Crystal  Symmetry  System  Method  Result  expt.
ScCr6IrTe12  P-31m, no. 162  -  r2SCAN  net magnetic moment μ 0.9 μB per atom  -
Ta3Mn3C  Fd-3m, no. 227  -  PBEsol  K0 271 GPa  -
PaNiAg4  Pmmn, no. 59  -  r2SCAN  ΔEf -0.1 eV/atom  -
VCrAl  P3m1  -  r2SCAN  modulus of rigidity (G) 76 GPa; elastic modulus (E) 185 GPa  -
V2OCl4  P42/mmc, no. 131  -  r²SCAN+U+rVV10  mass density 2.79 g/cc; energy relative to competing phases 27 meV atom⁻¹  -
Fe2O3  Imma, no. 74  -  r²SCAN+U  maximum local magnetic moment 3.97 μ_B; μ_0M_s 0.53 T; energy of the lowest non-ferromagnetic order relative to the ferromagnetic state -279 meV per magnetic atom  Fe2O3 (hematite, R-3c): ordered moment 4.9 μB (for Fe, bulk); Fe2O3 (γ, Fd-3m): saturation magnetisation 0.5 T (powder, acicular recording particles, rounded value)
WMn2B2  Cmmm, no. 65  -  r2SCAN  net magnetic moment μ 0.7 μB per atom  -
Zn2SiO4 phase III  -  nonmagnetic calculation  r2SCAN  mean atomic volume 12 Å3/atom  Zn2SiO4 (R-3): volume 12.46 Å³/atom (diffraction)
ZnAlN  P3m1, no. 156  -  r2SCAN  ΔEf -1.0 eV/atom  -
AuAlWO6  C2/m  -  r2SCAN  ΔEf -2.0 eV/atom  -
Sc3Pt2In3  P-62m, no. 189  -  r2SCAN  mass density 8.92 g/cc; energy relative to competing phases -32 meV atom⁻¹; cohesive energy 4.78 eV/atom; density of states at the Fermi level 0.56 per eV per atom  -
CaSn2  R-3m  -  PBEsol  modulus of rigidity (G) 27 GPa; elastic modulus (E) 66 GPa  -
Lu2VO5  P21/m, no. 11  -  r²SCAN+U  mass density 7.94 g/cc; energy relative to competing phases 7 meV atom⁻¹  -
Nb3Mo2C  C2/m, no. 12  -  r2SCAN  net magnetic moment μ 0.0 μB per atom  -
MnInO(AsO4)  C2/c, no. 15  -  r²SCAN+U+rVV10  ΔEf -1.8 eV/atom  -
GaSi3N5  Pm, no. 6  -  PET-MAD, harmonic, on a structure that the potential relaxed and DFT didn't  wavenumber of the lowest-lying q = 0 optical phonon computed with an ML potential (negative for an unstable mode) 48 1/cm; highest Γ-point phonon frequency without LO-TO splitting (machine-learning potential) 1075 1/cm; phonon ω_min over cell-doubling q (ML potential, < 0 if imaginary) 23 1/cm; largest imaginary phonon frequency from a machine-learning potential (given as negative, 0 if none) 0 1/cm; MLIP maximum phonon frequency 1103 1/cm; average vibrational frequency calculated with a machine-learned force field 564 1/cm  -